Computed values

rhombohedral CdZn5S6 (space group R3) was studied in r2SCAN, where its atomic volume equals 20 Å³/atom. trigonal CrMoP2 (space group P-3m1) (periodic 3/3 multilayer) was studied in HSE06, where its ΔH_f equals -0.4 eV atom⁻¹. LaZrCo2SiGe (space group P2/m) (1 + 1 superlattice) was studied in r2SCAN, where its mean Ge–neighbor distance (4 nearest neighbors) equals 2.532 angstrom and its mean Si–neighbor distance (4 nearest neighbors) equals 2.454 angstrom. B19 TiAu martensite was studied in PBEsol, where its DOS within ~0.4 eV of E_F equals 1.079 states/eV per atom, its spin polarization near E_F equals 7.21 % and its highest spin magnetic moment among all atomic sites equals 0.420 Bohr magnetons. In experiments on it, the ordered moment is 0.15 μB (orthorhombic Pmma, for Ti, neutron diffraction). Nb3In (space group Pm-3n) was studied in LDA, where its calculated bandgap equals 0.0 eV. Measurements on it find a band gap of 0 eV (a metal, no gap). cubic Sr2RuNbO6 (space group Fm-3m) was studied in PBEsol, where its DOS within ~0.4 eV of E_F equals 0.333 states/eV per atom, its spin polarization near E_F equals -34.24 % and its highest spin magnetic moment among all atomic sites equals 0.695 Bohr magnetons. Within PBEsol+SOC, tetragonal MnFeB (space group P4/mbm) (periodic 1/1 multilayer) is found to have a magnetic moment of 0.5 μB per atom. Within TASK, β-V2N (space group P-31m) is found to have a calculated bandgap of 0.0 eV. ZrSeS (space group P2/m) was studied in rev-vdW-DF2, where its orientationally averaged effective hole mass (harmonic average) equals 0.344 m0. Within AM05, tetragonal ordered Cd0.5Hg0.5S (space group P4/mmm) (periodic 1/1 multilayer) is found to have a DOS within ~0.4 eV of E_F of 0.246 states/eV per atom. orthorhombic ordered In0.5Ga0.5As0.5Sb0.5 (space group P2221) was studied in PBEsol (remark: doubtful), where its real refractive index (193 nm) equals 0.771. Within PBEsol, tetragonal ordered Nb2Co2In0.5Ga0.5 (space group P4/m) (periodic 1/1 multilayer) is found to have a ΔH_f of -0.2 eV atom⁻¹. Pb3SnSeSTe2 (space group Pm) (2 + 2 superlattice) was studied in r2SCAN, where its atomic volume equals 31 Å³/atom. Within PET-MAD-S 1.6+D3(BJ) (machine-learned potential), monoclinic MgSnSbAs (space group Cc) is found to have a θ_D from elastic constants of 214.2 K. Within LDA, cubic LaMn2 (space group Fd-3m) (remark: not the ground state) is found to have an atomic volume of 16 Å³/atom. monoclinic Sr2Y2CuAgSeSTe4 (space group Cm) (periodic 2/2 multilayer) was studied in r2SCAN, where its crystallographic density D_x equals 5.684 g/cm3, its mean nearest-neighbor separation equals 2.745 angstrom, its lattice constant a equals 14.46 angstrom, its unit-cell parameter b equals 4.320 angstrom, its c-axis lattice parameter equals 21.44 angstrom and its angle between the a and c axes of the conventional cell equals 90.03 degrees. NiSiGe (space group P4/mmm) (2 + 2 superlattice) was studied in r2SCAN, where its θ_D from elastic constants equals 363.4 K. Within WC, cubic Co2LiGe (space group Fm-3m) is found to have a ΔH_f of -0.2 eV atom⁻¹. Within MACE-MPA-0 (machine-learned potential), orthorhombic TaNi (space group Pmma) is found to have an atomic volume of 14 Å³/atom. Within HSE06, monoclinic ordered Ba0.5Sr0.5C2 (space group C2/m) (periodic 2/2 multilayer) is found to have a ΔH_f of 0.0 eV atom⁻¹. tetragonal NiPtCu6 (space group I4mm) (periodic 1/1 multilayer) was studied in r2SCAN, where its ΔH_f equals -0.1 eV atom⁻¹. Within r2SCAN, monoclinic Mg2YLuAu4Zn4 (space group P2/c) (periodic 2/2 multilayer) is found to have a mean Y–neighbor distance (14 nearest neighbors) of 3.160 angstrom and a mean Lu–neighbor distance (14 nearest neighbors) of 3.144 angstrom. Within r2SCAN, monoclinic Mo2Fe3Co2Ni3 (space group Pc) (periodic 2/2 multilayer) (remark: doubtful: it relaxed to a cell whose proportions differ from the given one's by over 8%) is found to have an atomic volume of 12 Å³/atom. Within mTASK, a 2D sheet of ordered Sn0.5Ge0.5Te (bilayer, one layer rotated by 180°, Sn directly above Ge) is found to have a calculated bandgap of 0.0 eV. Within LDA, tetragonal ZrNbFe (space group P4/mmm) (periodic 1/1 multilayer) is found to have a calculated bandgap of 0.0 eV. Within r2SCAN, orthorhombic MgSnO3 (space group Cmcm) (remark: doubtful) is found to have an orientationally averaged effective hole mass (harmonic average) of 2.163 m0. hexagonal Hf2OsAl3 (space group P63/mmc) was studied in PET-OMAD-S (machine-learned potential), where its ΔH_f equals -0.6 eV atom⁻¹. 1T-TaSe2 was studied in r²SCAN+D3(BJ), where its DOS within ~0.4 eV of E_F equals 0.467 states/eV per atom, its shear modulus (VRH average) equals 30.27 GPa, its Young's modulus (Voigt–Reuss–Hill average) equals 73.56 GPa, its elastic constant C11 equals 145.9 GPa, its elastic constant C12 equals 27.44 GPa and its elastic constant C13 equals 12.83 GPa. Within optB88-vdW, WC-type TaC is found to have a DOS within ~0.4 eV of E_F of 0.747 states/eV per atom. Within PBEsol, TaCoNiAl (space group R-3m) (2 + 2 superlattice) is found to have an atomic volume of 13 Å³/atom. Within r²SCAN+rVV10, trigonal SnZnTeSe (space group P3m1) is found to have an atomic volume of 30 Å³/atom. Within HSE06, monoclinic ordered Ba0.5Ca0.5ZnBiH (space group Pm) (periodic 2/2 multilayer) is found to have a calculated bandgap of 1.0 eV.